Simulation summary

SCAN run on TiSiC₂ in P3m1, on the lattice of NbSiC2 finished: calculated band gap = 1.16 eV
r2SCAN run on Ge₈S₃Se₅ in C2/m finished: formation energy = -0.13 eV per atom
PBE run on tantalum pentoxide (Ta₂O₅) in Cmmm, at 2.5 GPa finished: lowest optical phonon at the zone centre (negative if imaginary) = -35.71 cm⁻¹
rVV10 run on Sn₄TaS₁₀ in P-3m1, +1.6% uniaxial strain along [1-100], other dimensions held finished: density of states within about 0.4 eV of the Fermi level = 0.184 states/eV per atom, energy relative to the unstrained cell = 2.287 meV/atom, uniaxial stress, positive in tension = 1.909 GPa
RPBE run on vanadium ditelluride (VTe₂), sheet finished: density of states within about 0.4 eV of the Fermi level = 0.702 states/eV per atom, spin polarisation near the Fermi level = 3.81 %, largest spin moment on one atom = 0.736 μB
PBE+D3(BJ) run on zinc blende ZnS, +1.5% biaxial strain in the (001) plane finished: energy relative to the unstrained cell = 1.799 meV/atom, mean in-plane stress, positive in tension = 1.263 GPa
PBE run on FeAu₂ScO₄ in C2/m, -1% biaxial strain in the (001) plane finished: largest spin moment on one atom = 3.804 μB, energy relative to the unstrained cell = 1.975 meV/atom, mean in-plane stress, positive in tension = -2.079 GPa
LDA run on Bi₂Sb₂SeTe₅ in R3m, -2.25% biaxial strain in the (0001) plane (remark: doubtful: the gap is so narrow that the bands may be crossed or inverted) finished: calculated band gap = 0.13 eV
r2SCAN run on calcium carbonate (CaCO₃) in Pnma, +2.4% biaxial strain in the (001) plane finished: volume = 12.6 Å³ per atom; vs expt.: unstrained CaCO3 (Pnma): volume = 11.35 Å³/atom (diffraction)
PBEsol run on Mg₃Lu in Pm-3m finished: formation energy = -0.01 eV per atom
HSE06 run on Hf4S3Te3Se2, sheet, +1% biaxial strain in its plane finished: ionization energy = 5.18 eV
PBE run on CuCo₂Ru in Cm, -1.5% biaxial strain in the (100) plane finished: lattice constant a = 8.680 Å, lattice constant b = 2.511 Å, lattice constant c = 4.401 Å, density = 9.957 g/cm³, mean distance to the nearest neighbour = 2.497 Å, shortest distance from Cu to its first shell of neighbours = 2.505 Å
PBEsol run on Cd₇SSe₆ in Imm2 finished: formation energy = -0.57 eV per atom
r2SCAN run on AlVNa₂O₄ in C2/m, spins ferromagnetic finished: largest spin moment on one atom = 1.535 μB
PBE run on titanium orthosilicate (TiSiO₄) in P2₁ finished: calculated smallest direct gap = 4.130 eV
LDA run on CoFe₃ in Imm2 (remark: doubtful) finished: calculated band gap = 0.00 eV
PBEsol run on ZnPdP₄ in Pc, -3% uniaxial strain along [001] finished: lattice constant a = 5.967 Å, lattice constant b = 4.896 Å, lattice constant c = 7.335 Å, density = 4.977 g/cm³, mean distance to the nearest neighbour = 2.243 Å, shortest distance from P to its first shell of neighbours = 2.193 Å
LDA run on KH2PO3Te in Cm (remark: doubtful: it includes the strain energy of another functional's geometry) finished: formation energy = -1.58 eV per atom
PBEsol run on M-yttrium tantalate in C2/c finished: energy relative to the P-4m2 structure = -197.7 meV/atom
PBEsol run on Pb2ZrGeN4 in Cm, at 5 GPa finished: longest distance from Ge to its first shell of neighbours = 1.867 Å, change in volume = -5.140 %
r2SCAN run on Nb2O5 in Pmmn finished: formation energy = -2.88 eV per atom; vs expt.: Nb2O5 (phase not stated): formation enthalpy = -1900 kJ/mol (298 K)
PET-OMAD-S (machine-learned potential) run on GeSi₂C₂Sn in P3m1 finished: bulk modulus = 121 GPa
PBEsol run on NiAs-type molybdenum mononitride in P6₃/mmc finished: volume = 9.8 Å³ per atom; vs expt.: MoN (P63mc): volume = 10.01 Å³/atom (diffraction)
PBEsol run on YLuO₃ in P3m1 finished: elastic Debye temperature = 354.8 K